When hexagonal close-packed lutecium (pressurized to 1.5 GPa) is calculated with PET-OMAD-S (machine-learned potential), the bulk modulus B$_{0}$ is 53 GPa. As measured, Lu (P63/mmc) at ambient pressure has a bulk modulus of 47.6 GPa (CRC handbook value).
We ran DFT (PBE) on copper indium disulfide (CuInS$_{2}$) (R-3m, rhombohedral) and found that its bulk modulus B$_{0}$ is 58 GPa. Measurements on CuInS2 (I-42d) find a bulk modulus of 75 GPa.
When cubic Laves phase SrAl$_{2}$ is calculated with PET-OMAD-S (machine-learned potential), the bulk modulus B$_{0}$ is 49 GPa.
When zinc-blende GaP (F-43m) (-3% biaxial strain in the (111) plane) is calculated with DFT (PBEsol), the bulk modulus B$_{0}$ is 103 GPa. In the lab, unstrained GaP (zincblende, F-43m) shows a bulk modulus of 87.4 GPa (EXAFS).
We ran DFT (PBEsol) on NiAs-type PtSn (P6$_{3}$/mmc, hexagonal) and found that its bulk modulus B$_{0}$ is 147 GPa.
When lead difluoride (PbF$_{2}$) (Fm-3m, cubic) is calculated with DFT (PBEsol), the bulk modulus B$_{0}$ is 78 GPa. In experiments on it, the bulk modulus is 61.07 GPa (fluorite, 300 K, adiabatic, from single-crystal elastic constants, ultrasonic pulse).
We ran PET-OMAD-S (machine-learned potential) on elemental sodium (Na) (Im-3m, cubic) (pressurized to 4 GPa) and found that its bulk modulus B$_{0}$ is 20 GPa. In the lab, Na (bcc, Im-3m) at ambient pressure shows a bulk modulus of 6.8 GPa (298 K).
When Li$_{3}$Ga$_{2}$ (R-3m, rhombohedral) is calculated with DFT (PBEsol), the bulk modulus B$_{0}$ is 41 GPa.
We ran PET-OMat-S (machine-learned potential) on MoTaC$_{2}$ (P-3m1, trigonal) and found that its bulk modulus B$_{0}$ is 295 GPa.
We ran DFT (PBEsol) on Hg2ZnS3 (P3m1) and found that its bulk modulus B$_{0}$ is 64 GPa.
When C15 LaMg$_{2}$ is calculated with r2SCAN meta-GGA, the bulk modulus B$_{0}$ is 37 GPa.
We ran DFT (PBE) on cubic perovskite caesium cadmium fluoride (Pm-3m, cubic) and found that its bulk modulus B$_{0}$ is 53 GPa. As measured, it has a bulk modulus of 63.31 GPa (cubic perovskite, 298 K, adiabatic, from single-crystal elastic constants, ultrasonic pulse).
We ran DFT (PBEsol) on delta′-LiAl3 (Pm-3m) and found that its bulk modulus B$_{0}$ is 67 GPa.
We ran PET-OMAD-S (machine-learned potential) on CdHgTe$_{2}$ (R3m, rhombohedral) and found that its bulk modulus B$_{0}$ is 39 GPa.
When AgAl (P-6m2, hexagonal) is calculated with DFT (PBEsol), the bulk modulus B$_{0}$ is 106 GPa.
When cubic calcium difluoride (pressurized to 16 GPa) is calculated with DFT (PBEsol), the bulk modulus B$_{0}$ is 155 GPa. Experiment gives CaF2 (fluorite, Fm-3m) at ambient pressure a bulk modulus of 81 GPa.